Computed values

Crystal & Space group & Case & measured & Theory & Remark & Result \\
\hline
K$_2$BrI & P4/mmm & - & - & PBE & - & Hill shear modulus 5.12 GPa; Young's modulus E in the Hill approximation 13.68 GPa; C$_{11}$ 35.30 GPa; C$_{12}$ 2.93 GPa; C$_{13}$ 3.37 GPa \\
SnGeSi$_2$O$_8$ & Immm & - & - & MACE-MPA-0 (machine-learned potential) & - & Hill shear modulus 138.5 GPa; Young's modulus E in the Hill approximation 346.8 GPa \\
ScYAl$_2$O$_6$ & P4/mmm & - & - & MACE-MPA-0 (machine-learned potential) & - & Hill shear modulus 116.1 GPa; Young's modulus E in the Hill approximation 292.5 GPa; C$_{11}$ 367.2 GPa; C$_{12}$ 120.5 GPa; C$_{13}$ 116.5 GPa; C$_{33}$ 382.2 GPa \\
CaV2O6 & Fm-3m & - & - & SevenNet-0 (machine-learned potential) & - & Hill shear modulus 89.93 GPa; Young's modulus E in the Hill approximation 232.6 GPa; C$_{11}$ 364.7 GPa; C$_{12}$ 98.53 GPa; C$_{44}$ 68.85 GPa; Poisson's ratio ν$_H$ in the Hill approximation 0.293 \\
Fe$_4$Co$_3$Pd & Im$\bar{3}$m & - & - & EAM (force field) & - & Hill shear modulus 65.88 GPa; Young's modulus E in the Hill approximation 176.6 GPa; C$_{11}$ 220.3 GPa; C$_{12}$ 167.0 GPa; C$_{44}$ 118.7 GPa \\
NaVOH$_3$ & P$\bar{1}$ & - & - & PET-OMat-S (machine-learned potential) & not the ground state & Hill shear modulus 26.38 GPa; Young's modulus E in the Hill approximation 65.35 GPa \\
Sc$_5$Al$_2$N$_7$ & C2/m & - & - & PET-OMat-S (machine-learned potential) & - & Hill shear modulus 144.2 GPa; Young's modulus E in the Hill approximation 351.1 GPa; Poisson's ratio ν$_H$ in the Hill approximation 0.218; longitudinal sound velocity v$_l$ (polycrystalline) 9.795 km s⁻¹; aggregate shear-wave velocity V$_S$ 5.884 km s⁻¹; Debye temperature from elastic constants 878.5 K \\
Sr$_2$InPO$_6$ & Fm$\bar{3}$m & - & - & PBEsol & - & Hill shear modulus 97.56 GPa; Young's modulus E in the Hill approximation 247.1 GPa; C$_{11}$ 309.1 GPa; C$_{12}$ 109.8 GPa; C$_{44}$ 96.21 GPa \\
wurtzite HgS & P6$_3$mc & on the lattice of CdS & - & PBEsol & doubtful & Hill shear modulus 10.99 GPa; Young's modulus E in the Hill approximation 31.35 GPa; C$_{11}$ 85.66 GPa; C$_{12}$ 67.99 GPa; C$_{13}$ 59.03 GPa; C$_{33}$ 98.02 GPa \\
Ir$_2$Co$_3$AgAl$_6$ & P$\bar{3}$m1 & - & - & PET-OMat-S (machine-learned potential) & - & Hill shear modulus 55.51 GPa; Young's modulus E in the Hill approximation 149.9 GPa; C$_{11}$ 282.2 GPa; C$_{12}$ 127.9 GPa; C$_{13}$ 102.8 GPa; C$_{33}$ 274.7 GPa \\
HfV$_4$Si$_3$ & I4/mcm & - & - & PET-OMAD-S (machine-learned potential) & - & Hill shear modulus 97.40 GPa; Young's modulus E in the Hill approximation 245.6 GPa; C$_{11}$ 370.5 GPa; C$_{12}$ 94.12 GPa; C$_{13}$ 86.18 GPa; C$_{33}$ 279.9 GPa \\
LiSbTe2 & R-3m & - & - & MACE-MPA-0 (machine-learned potential) & - & Hill shear modulus 17.08 GPa; Young's modulus E in the Hill approximation 42.62 GPa; C$_{11}$ 57.42 GPa; C$_{12}$ 16.96 GPa; C$_{13}$ 16.23 GPa; C$_{33}$ 42.24 GPa \\
Ga$_2$BAs$_2$Sb & Cm & - & - & PET-OMat-S (machine-learned potential) & - & Hill shear modulus 40.64 GPa; Young's modulus E in the Hill approximation 101.7 GPa \\
Zr$_3$S$_5$Se & P3m1 & - & - & PET-OMAD-S+D3(BJ) (machine-learned potential) & - & Hill shear modulus 32.18 GPa; Young's modulus E in the Hill approximation 78.81 GPa; C$_{11}$ 130.4 GPa; C$_{12}$ 29.19 GPa; C$_{13}$ 17.66 GPa; C$_{33}$ 65.66 GPa \\
Zn$_2$BTaAs$_4$ & I$\bar{4}$ & - & - & PET-MAD-S 1.6 (machine-learned potential) & - & Hill shear modulus 29.49 GPa; Young's modulus E in the Hill approximation 78.57 GPa; C$_{11}$ 99.64 GPa; C$_{12}$ 61.61 GPa; C$_{13}$ 65.55 GPa; C$_{33}$ 123.0 GPa \\
NiO & R$\bar{3}$m & - & shear modulus 90.5 GPa (trigonal, single crystal, 296 K, Hill average from single-crystal constants, ultrasonic pulse), Young's modulus 231.9 GPa (single crystal, 298 K, Voigt-Reuss-Hill average of measured pseudocubic elastic constants) & PBE+U & - & Hill shear modulus 100.0 GPa; Young's modulus E in the Hill approximation 255.4 GPa; C$_{11}$ 328.3 GPa; C$_{12}$ 122.3 GPa; C$_{13}$ 128.5 GPa; C$_{33}$ 302.1 GPa \\
HfZn & Pm$\bar{3}$m & - & - & r2SCAN & - & Hill shear modulus 53.56 GPa; Young's modulus E in the Hill approximation 140.7 GPa; C$_{11}$ 159.6 GPa; C$_{12}$ 108.8 GPa; C$_{44}$ 87.81 GPa; Poisson's ratio ν$_H$ in the Hill approximation 0.314 \\
Fe$_3$Rh$_4$In & Pmmm & - & - & MACE-MPA-0 (machine-learned potential) & - & Hill shear modulus 56.14 GPa; Young's modulus E in the Hill approximation 153.3 GPa \\
In2GaAlP4 & P3m1 & - & - & PBE & - & Hill shear modulus 37.23 GPa; Young's modulus E in the Hill approximation 94.41 GPa; C$_{11}$ 119.8 GPa; C$_{12}$ 44.88 GPa; C$_{13}$ 33.81 GPa \\
Ti$_3$Co$_3$Ge$_2$Si & P$\bar{6}$ & - & - & PET-OMat-S (machine-learned potential) & - & Hill shear modulus 80.46 GPa; Young's modulus E in the Hill approximation 208.1 GPa; C$_{11}$ 260.6 GPa; C$_{12}$ 107.0 GPa; C$_{13}$ 132.6 GPa; C$_{33}$ 245.8 GPa \\
MgHgS2 & P-4m2 & - & - & WC & - & Hill shear modulus 15.21 GPa; Young's modulus E in the Hill approximation 41.90 GPa; C$_{11}$ 86.52 GPa; C$_{12}$ 40.28 GPa; C$_{13}$ 50.98 GPa \\
4H-SiC & P6$_3$mc & started as P63mc & Young's modulus 480 GPa (4H, single crystal, 298 K, p-type layer, doubly-clamped beams, resonant beam frequency), C11 502 GPa (hexagonal (4H, 6H), single crystal, one value given for both 4H and 6H), C12 95 GPa (hexagonal (4H, 6H), single crystal, one value given for both 4H and 6H), C13 56 GPa (hexagonal (4H, 6H), single crystal, one value given for both 4H and 6H); SiC (phase not stated): shear modulus 200 GPa (ceramic) & PBE & - & Hill shear modulus 184.1 GPa; Young's modulus E in the Hill approximation 429.3 GPa; C$_{11}$ 485.4 GPa; C$_{12}$ 106.1 GPa; C$_{13}$ 53.41 GPa \\
wurtzite ZnTe & P63mc & - & ZnTe (F-43m): shear modulus 23.5 GPa, Young's modulus 61.1 GPa & PBEsol & - & Hill shear modulus 23.71 GPa; Young's modulus E in the Hill approximation 61.49 GPa; C$_{11}$ 84.47 GPa; C$_{12}$ 37.57 GPa; C$_{13}$ 27.37 GPa \\
wurtzite CdS & - & - & shear modulus 15 GPa, Young's modulus 45 GPa, C11 84.32 GPa (hexagonal, single crystal), C12 54.6 GPa (hexagonal, single crystal, 298 K), C13 47.9 GPa (hexagonal, single crystal, 293 K, ultrasonic) & PBE & - & Hill shear modulus 17.45 GPa; Young's modulus E in the Hill approximation 47.28 GPa; C$_{11}$ 78.96 GPa; C$_{12}$ 45.26 GPa; C$_{13}$ 37.94 GPa \\
B1 CdO & - & - & Debye temperature 255 K (NaCl structure, diffraction, neutral-atom scattering factors, X-ray Debye-Waller factors) & PET-OMat-S (machine-learned potential) & - & Hill shear modulus 42.00 GPa; Young's modulus E in the Hill approximation 113.0 GPa; Poisson's ratio ν$_H$ in the Hill approximation 0.346; longitudinal sound velocity v$_l$ (polycrystalline) 4.785 km s⁻¹; aggregate shear-wave velocity V$_S$ 2.322 km s⁻¹; Debye temperature from elastic constants 324.8 K \\
GaN & - & - & shear modulus 118 GPa, Young's modulus 294 GPa, C11 373 GPa (wurtzite, single crystal, GaN substrate), C12 145 GPa (298 K), C13 106 GPa (wurtzite) & r2SCAN & - & Hill shear modulus 114.7 GPa; Young's modulus E in the Hill approximation 288.2 GPa; C$_{11}$ 362.9 GPa; C$_{12}$ 131.1 GPa; C$_{13}$ 94.96 GPa \\
VTaNbC$_3$ & P$\bar{3}$m1 & P-3m1 order with 33% unlike pairs & - & PET-MAD-S 1.6 (machine-learned potential) & - & Hill shear modulus 156.3 GPa; Young's modulus E in the Hill approximation 386.3 GPa; Γ-point frequency of the computational cell's topmost phonon branch 667.3 cm⁻¹; total energy with respect to the P3m1-ordered phase 1.077 meV/atom; Poisson's ratio ν$_H$ in the Hill approximation 0.235; longitudinal sound velocity v$_l$ (polycrystalline) 6.884 km s⁻¹ \\
SrBiO$_2$I & Cmcm & - & - & r2SCAN+SOC & - & Hill shear modulus 22.64 GPa; Young's modulus E in the Hill approximation 57.39 GPa; Poisson's ratio ν$_H$ in the Hill approximation 0.268; longitudinal sound velocity v$_l$ (polycrystalline) 3.318 km s⁻¹; aggregate shear-wave velocity V$_S$ 1.869 km s⁻¹; Debye temperature from elastic constants 216.6 K \\
LaY$_3$Al$_8$ & I$\bar{4}$2d & - & - & PET-OMat-S (machine-learned potential) & - & Hill shear modulus 55.18 GPa; Young's modulus E in the Hill approximation 131.9 GPa; Γ-point frequency of the computational cell's topmost phonon branch 365.2 cm⁻¹; total energy with respect to the P$\bar{4}$m2-ordered phase -0.275 meV/atom; Poisson's ratio ν$_H$ in the Hill approximation 0.195; longitudinal sound velocity v$_l$ (polycrystalline) 5.957 km s⁻¹ \\
4H-ZnS & - & started as P63mc (form 2) & ZnS (F-43m): Young's modulus 74 GPa (polycrystal, CVD, treated at high temperature and pressure); ZnS (cubic, F-43m): shear modulus 31.5 GPa & MACE-MPA-0 (machine-learned potential) & - & Hill shear modulus 30.82 GPa; Young's modulus E in the Hill approximation 80.56 GPa; C$_{11}$ 114.6 GPa; C$_{12}$ 55.93 GPa; C$_{13}$ 38.48 GPa; C$_{33}$ 131.4 GPa \\
YAuAl & F-43m & - & - & MACE-MPA-0 (machine-learned potential) & - & Hill shear modulus 20.82 GPa; Young's modulus E in the Hill approximation 56.35 GPa; C$_{11}$ 96.62 GPa; C$_{12}$ 47.80 GPa; C$_{44}$ 18.71 GPa; Poisson's ratio ν$_H$ in the Hill approximation 0.353 \\
B$_2$NP & P$\bar{6}$m2 & - & - & LDA & - & Hill shear modulus 52.03 GPa; Young's modulus E in the Hill approximation 133.3 GPa; C$_{11}$ 470.9 GPa; C$_{12}$ 238.9 GPa; C$_{13}$ -3.64 GPa; C$_{33}$ 48.12 GPa \\